Compound  Symmetry  System  Theory  Result  observed
Ti3GaVSe8  R3m, rhombohedral  -  PBEsol  ρ 5.516 g cm⁻³; average distance from each atom to its closest neighbor 2.448 angstrom; unit-cell parameter a 7.276 angstrom; c 17.65 angstrom; mean distance between the titanium site and the 6 closest atoms 2.573 angstrom  -
MgMoF6  Fm-3m, cubic  -  r²SCAN  ρ 3.226 g cm⁻³; average distance from each atom to its closest neighbor 1.959 angstrom; unit-cell parameter a 7.842 angstrom; mean distance between the molybdenum site and the 6 closest atoms 1.958 angstrom  -
Sr2AuIn  Amm2, orthorhombic  -  r²SCAN  ρ 6.178 g cm⁻³; average distance from each atom to its closest neighbor 3.124 angstrom; unit-cell parameter a 4.880 angstrom; b-axis lattice constant 4.500 angstrom; c 11.92 angstrom; mean distance between the indium site and the 2 closest atoms 2.894 angstrom  -
ZnCdGe2P3As  P1, triclinic  -  r²SCAN  ρ 4.672 g cm⁻³; average distance from each atom to its closest neighbor 2.376 angstrom; unit-cell parameter a 5.635 angstrom; b-axis lattice constant 5.663 angstrom; c 6.749 angstrom; mean distance between the zinc site and the 4 closest atoms 2.412 angstrom  -
LaGaWO6  P312, trigonal  -  HSE06  ρ 6.804 g cm⁻³; average distance from each atom to its closest neighbor 1.984 angstrom; unit-cell parameter a 5.158 angstrom; c 5.173 angstrom; mean distance between the gallium site and the 6 closest atoms 1.981 angstrom  -
CaZn7O12  Im-3, cubic  -  PBEsol  ρ 5.591 g cm⁻³; average distance from each atom to its closest neighbor 1.955 angstrom; unit-cell parameter a 7.427 angstrom; mean radius of the first coordination shell around the zinc site 1.965 angstrom  -
Hg2NCl  P63/mmc, hexagonal  -  HSE06  ρ 7.044 g cm⁻³; average distance from each atom to its closest neighbor 2.372 angstrom; unit-cell parameter a 6.607 angstrom; c 11.24 angstrom; mean radius of the first coordination shell around the chlorine site 3.460 angstrom  -
SnCd4Te5  R3m  -  r²SCAN  ρ 5.386 g cm⁻³; average distance from each atom to its closest neighbor 2.861 angstrom; unit-cell parameter a 4.639 angstrom; c 59.88 angstrom; mean distance between the tin site and the 4 closest atoms 3.118 angstrom  -
rock-salt VN  -  -  PBEsol  ρ 6.369 g cm⁻³; average distance from each atom to its closest neighbor 2.038 angstrom; unit-cell parameter a 4.076 angstrom; mean distance between the vanadium site and the 6 closest atoms 2.038 angstrom  density = 6.04 g/cm³ (B1 rock-salt, directly measured, not X-ray), a = 4.124 Å (diffraction)
Nb3MoAl4  Amm2, orthorhombic  -  PBEsol  ρ 6.079 g cm⁻³; average distance from each atom to its closest neighbor 2.724 angstrom  -
Hf3ScBi2As2  P3m1  -  r²SCAN  ρ 10.51 g cm⁻³; average distance from each atom to its closest neighbor 2.759 angstrom; unit-cell parameter a 3.945 angstrom; c 13.46 angstrom; mean distance between the scandium site and the 3 closest atoms 2.699 angstrom  -
CdZn2O3  P3m1, trigonal  -  PBEsol  ρ 6.114 g cm⁻³; average distance from each atom to its closest neighbor 1.994 angstrom; unit-cell parameter a 3.310 angstrom; c 8.336 angstrom; mean distance between the oxygen site and the 4 closest atoms 2.052 angstrom  -
Mg5Se4Te  I4/mmm  -  r²SCAN  ρ 4.333 g cm⁻³; average distance from each atom to its closest neighbor 2.703 angstrom; unit-cell parameter a 3.950 angstrom; c 27.76 angstrom; mean distance between the magnesium site and the 6 closest atoms 2.788 angstrom  -
KNdO2  R-3m  -  PBEsol  ρ 5.292 g cm⁻³; average distance from each atom to its closest neighbor 2.474 angstrom; unit-cell parameter a 3.557 angstrom; c 18.50 angstrom; mean distance between the potassium site and the 6 closest atoms 2.806 angstrom  density = 5.16 g/cm³ (α-NaFeO2 type, X-ray density), a = 3.59, c = 18.65 Å (α-NaFeO2 type, X-ray powder diffraction)
YNi4Cd  F-43m, cubic  +0.5% biaxial strain in the (001) plane  r²SCAN  ρ 8.510 g cm⁻³; average distance from each atom to its closest neighbor 2.587 angstrom; shortest center-to-vertex distance in the Y coordination polyhedron 2.885 angstrom; maximum distance from Y to its first-shell neighbors 3.023 angstrom; lattice strain perpendicular to the (001) planes -0.497 %  -
Mg2Cd3InCu2  C222, orthorhombic  -  r²SCAN  ρ 7.116 g cm⁻³; average distance from each atom to its closest neighbor 2.899 angstrom; unit-cell parameter a 6.056 angstrom; b-axis lattice constant 7.773 angstrom; c 6.224 angstrom; mean distance between the indium site and the 12 closest atoms 2.978 angstrom  -